Crystal & Space group & System & Functional & Remark & Result & measured \\
\hline
HfIr2NiSi4 & Pm & -1.6% biaxial strain in the (010) plane & PET-MAD-S 1.6 (machine-learned potential) & - & volume 14.3 Å³ per atom & - \\
ordered Ta$_{1.5}$Nb$_{0.5}$S$_{5}$ & P4mm, tetragonal & at p = 4 GPa & PBEsol & - & calculated band gap 0.00 eV & - \\
BaFe$_{2}$ZrO$_{6}$ (barium iron zirconium oxide) & P4/mmm, tetragonal & - & BLYP & - & magnetic moment 0.51 μB per atom & - \\
S2 Se2 V1 W1 & P3m1, trigonal & - & PBE+D3(BJ) & - & density of states within about 0.2 eV of the Fermi level 0.277 states/eV per atom; spin polarisation near the Fermi level -46.01 %; largest spin moment on one atom 0.716 μB & - \\
Cd2Zn2S3Te & Pmmm & - & SevenNet-l3i5 (machine-learned potential) & - & volume 21.1 Å³ per atom & - \\
wurtzite GaAs & P6$_{3}$mc, hexagonal & - & PBE & - & volume 24.0 Å³ per atom & GaAs (F-43m): volume = 22.59 Å³/atom (diffraction) \\
LuGa$_{2}$AlO$_{6}$ (lutetium gallium aluminum oxide) & R3, rhombohedral & - & SevenNet-l3i5 (machine-learned potential) & - & elastic constant C44 70.54 GPa; Poisson's ratio (Hill average) 0.315; longitudinal speed of sound in a polycrystal 6.354 km/s; transverse speed of sound in a polycrystal 3.303 km/s; elastic Debye temperature 500.8 K & - \\
Ge2 Mo1 Nb1 Si2 & Pm, monoclinic & ε$_{biax}$ = +0.75% in the (001) plane & r2SCAN & - & longest distance from Mo to its first shell of neighbours 2.761 Å; strain normal to the (001) plane -0.326 % & - \\
Ni3Ag & Cmmm & - & PBEsol & without LO-TO splitting & highest zone-center phonon 299 cm⁻¹ & - \\
As1 Br1 Cd2 & R3m, rhombohedral & - & optB88-vdW & - & lowest optical phonon at the zone centre (negative if imaginary) 27.81 cm⁻¹ & - \\
ScAl$_{2}$N$_{3}$ (scandium aluminum nitride) & P6$_{3}$mc, hexagonal & sheared by +3.38% between the [1$\bar{1}$00] and [11$\bar{2}$0] axes & PBE & - & energy relative to the unstrained cell 3.879 meV/atom; shear stress 3.082 GPa & - \\
Ag2 O6 Sb1 Ta1 & R$\bar{3}$, rhombohedral & sheared by +5.4% between the [1$\bar{1}$00] and [0001] axes & HSE06@PBE & - & calculated band gap 3.26 eV & - \\
InGaAl2N4 & Cm & - & PBEsol & - & hole mass (harmonic mean over directions) 0.563 m_e & - \\
HfTaC$_{2}$ (hafnium tantalum carbide) & R3m, rhombohedral & - & PBE & - & density 10.57 g/cm³; mean distance to the nearest neighbour 2.092 Å; lattice constant a 3.492 Å; lattice constant c 17.12 Å; mean distance from the Hf site to its 4 nearest neighbours 2.183 Å & Ta0.5Hf0.5C (alloy, rock salt, Fm-3m): density = 13.6 g/cm³ (X-ray diffraction) \\
Co$_{2}$NiSi$_{3}$ (cobalt nickel silicide) & P$\bar{3}$m1, trigonal & constrained to the Co$_{2}$NiAl$_{3}$ lattice & TPSS & - & density of states within about 0.2 eV of the Fermi level 0.537 states/eV per atom & - \\
WC-type NbN & - & ε$_{biax}$ = -0.5% in the (0001) plane & PBE & - & volume 10.8 Å³ per atom & unstrained NbN (P-6m2): volume = 10.44 Å³/atom (diffraction) \\